Computed values

compound & symmetry & case & method & remark & result & lab value \\
\hline
orthorhombic WMo$_2$VS$_8$ & Pmm2, orthorhombic & neutral vanadium-on-Mo antisite (site 2 of 2), 24-atom cell & PBE+D3(BJ) & - & average outward displacement of the defect's nearest neighbors -0.048 Å; maximum host-atom displacement Δr$_{max}$ 0.049 Å & - \\
orthorhombic Ta$_5$NbC$_3$N$_3$ (010) surface & Amm2, orthorhombic & 4.5 Å film & DFT (r2SCAN) & - & mean distance to the closest neighbouring atom 2.006 Å; slab thickness between the outermost nuclei 3.494 Å; shortest interatomic contact 1.980 Å & - \\
orthorhombic SiGe & Pmma, orthorhombic & - & DFT (r2SCAN) & - & Hill-averaged shear modulus G$_H$ 62.75 GPa; aggregate Young's modulus Y (VRH) 150.9 GPa & - \\
monoclinic Al$_3$Ga$_3$As$_4$Sb$_2$ & Cm, monoclinic & - & DFT-PBE & - & heat of formation -0.3 eV/atom & - \\
AlN & - & (10-10)-cut slab, about 8 Å thick, with Sc for the outermost Al & DFT-PBE & - & calculated band gap 1.6 eV & - \\
Nb2C & - & (10-10) film, about 11 Å thick, with Ti for the outermost Nb & DFT (LDA) & - & DOS within ~0.2 eV of E$_F$ 0.828 states/eV per atom; electron spin polarization in an energy window around E$_F$ 26.50 %; largest single-site spin moment (m$_{max}$) 0.281 Bohr magnetons & - \\
tetragonal TiIrO$_4$ (100) surface & I-4m2, tetragonal & 7.7 Å film & DFT-PBE & - & surface formation energy 0.6 J/m2 & - \\
PbSn3O4 & Pmm2 & sheet, 1 layer & HSE06@PBE & - & calculated lowest direct bandgap 3.592 eV & - \\
rhombohedral Ga$_3$AlP$_3$As & R3m, rhombohedral & neutral vacant P site (site 2 of 3), 32-atom cell, from the pure elements & DFT-PBE & - & E$_{form}$ 3.0 eV & - \\
rhombohedral SrCaSTe (11-20) surface & R3m, rhombohedral & 8.8 Å film & PBE+D3(BJ) & doubtful: it includes the strain energy of another functional's geometry & surface formation energy 0.8 J/m2 & - \\
InAl4P3As2 & Cm & - & PBE+D4 & doubtful & average electron effective mass 0.35 m₀ & - \\
PtTe2 & P-3m1 & I substituting for Te, 1 in 18 & PBE+D3(BJ) & - & substitution energy 0.3 eV & - \\
orthorhombic Sc$_4$InN$_5$ (010) surface & Immm, orthorhombic & 6.8 Å film & DFT-PBEsol & - & calculated band gap 0.7 eV & - \\
fcc Cu & - & - & DFT-PBE & - & volume 12 Å^3/atom & volume = 11.81 Å³/atom (diffraction) \\
tetragonal SrSnN$_2$ & P4/nmm, tetragonal & Nb atom occupying a Sn lattice site, 1 in 8 & DFT-PBE & - & substitution energy -3.0 eV & - \\
Pt$_2$Pd$_2$Se$_4$TeS$_3$ & - & isolated sheet & DFT-PBE & doubtful & ionization energy 5.4 eV & - \\